Simulation summary

When a neutral Sb vacancy in Sr2SbCl (space group P3m1) (36-atom cell) is calculated with hybrid DFT (HSE06), the theoretical ε(lowest unoccupied) − ε(highest occupied) is 0.684 eV, the total spin moment per cell is 1 μ_B and the maximum atom-resolved spin moment is 0.020 μ_B.

We ran rVV10 on W3MoS8 (space group P-6m2, No. 187) and found that its unit-cell edge length a is 3.214 Å and its lattice constant c is 24.93 Å.

We ran DFT (LDA) on a sheet of InGaSe2 (space group P3m1) (2 layers) and found that its theoretical lowest direct band-gap energy E_dir is 1.157 eV.

We ran DFT (PBEsol) on P incorporated on the S sublattice (P_{S}) (next to 2 In and 1 Sn) in stannum indium sulfide (space group R3m, No. 160) (1 of 16 replaced) and found that its total spin moment per cell is 1.074 μ_B and its maximum atom-resolved spin moment is 0.241 μ_B.

We ran DFT (r2SCAN) on Bi substituting for Sn in SnSi3O8 (space group Immm) (1 in 4) and found that its total spin moment per cell is 1 μ_B and its maximum atom-resolved spin moment is 0.153 μ_B.

Measurements on bulk HfO2 (monoclinic, P21/c) find a band gap of 5.7 eV. We ran HSE06@PBE on the (010) surface of monoclinic hafnium oxide (film 10.4 angstroms in thickness) and found that its theoretical E_gap is 3.32 eV.

When the (11-20) surface of Li2ClBr (space group P3m1, No. 156) (film 16.0 angstroms in thickness) is calculated with hybrid DFT (HSE06), the theoretical lowest direct band-gap energy E_dir is 6.483 eV.

Experimentally, CdZn3O4 (alloy, P63mc) has a band gap of 2.46 eV (film, near-band-edge luminescence). When the (010) surface of CdZn3O4 (space group Cm, No. 8) (film 6.6 angstroms in thickness) is calculated with PBE0@PBE, the theoretical E_gap is 3.44 eV.

We ran DFT (r2SCAN) on ScInN2 (space group P4/mmm, No. 123) (remark: doubtful) and found that its directionally averaged hole effective mass (harmonic mean) is 0.531 m₀.

We ran DFT (LDA) on Ca8BiSb3O2 (space group Amm2) and found that its ΔE_f is -1.77 eV per atom.

We ran DFT (LDA) on FeCoNi (space group P3m1, No. 156) and found that its density of states within about 0.2 eV of the Fermi energy is 1.385 states/eV per atom, its average band velocity magnitude at E_F is 2.322 10⁵ m/s, its spin polarization near E_F is -45.55 % and its maximum atom-resolved spin moment is 2.252 μ_B.

When InAl2GaO6 (space group R3, No. 146) is calculated with PBEsol+D3(BJ) (remark: doubtful: it includes the strain energy of another functional's geometry), the ΔH_mix relative to InAl3O6 (R3) and InGa3O6 (R3) is 15.53 meV atom⁻¹.

We ran rev-vdW-DF2 on a neutral Pt-on-S antisite (site 4 of 4) in SnPtS4 (space group P3m1) (24-atom cell) and found that its average outward breathing displacement of the defect's nearest neighbours is -0.095 Å and its displacement d_max of the most displaced host atom is 0.243 Å.

When the (001) surface of monoclinic tricobalt tetraselenide (film 10.6 angstroms in thickness) is calculated with DFT (PBEsol), the work function φ is 5.05 eV.

When the (11-20) surface of PbCdTe2 (space group R-3m, No. 166) (film 4.5 angstroms in thickness) is calculated with DFT (LDA), the ionization potential is 5.11 eV.

When the (11-20) surface of Cd2SeTe (space group P3m1, No. 156) (film 8.9 angstroms in thickness) is calculated with DFT (LDA), the theoretical E_gap is 1.60 eV.

When a 2D sheet of GeBi2Te4 (space group R-3m, No. 166) (1L nanosheet) is calculated with DFT (r2SCAN), the electron affinity χ is 4.14 eV.

We ran PBE+D3 on AlGa3PAs3 (space group Pm, No. 6) and found that its atomic volume is 22.7 Å3/atom.

When BiSbSe3 (space group R3m, No. 160) is calculated with optB86b-vdW (remark: doubtful: it includes the strain energy of another functional's geometry), the ΔE_f is -0.33 eV per atom.

When Al4PAs3 (space group Pmm2, No. 25) is calculated with DFT (PBE), the theoretical largest eigenvalue gap in the neighborhood of the Fermi level is 1.345 eV and the theoretical ε(lowest unoccupied) − ε(highest occupied) is 1.345 eV.

When As incorporated on the Se sublattice (As_{Se}) in wurtzite cadmium selenide (1 of 18 replaced) is calculated with DFT (PBE), the unit-cell edge length a is 4.377 Å, the lattice constant c is 7.166 Å, the doped-site bond distance d_avg, averaged over the 4 nearest neighbours is 2.616 Å and the volume change per atom is -0.114 %.

When a neutral Sc-on-Ba antisite defect (Sc_{Ba}) (site 2 of 2) in NaBa6Sc (space group P-6m2, No. 187) (24-atom host supercell) is calculated with DFT (PBE), the density of states within about 0.4 eV of the Fermi energy is 1.918 states/eV per atom.

When F incorporated on the O sublattice (F_{O}) in Al6O (space group R-3m, No. 166) (1 of 4 replaced) is calculated with DFT (PBEsol), the substitution energy E_sub is 1.48 eV.

We ran SCAN on Sr4InBi (space group P4mm, No. 99) (remark: doubtful) and found that its density of states within about 0.4 eV of the Fermi energy is 0.700 states/eV per atom.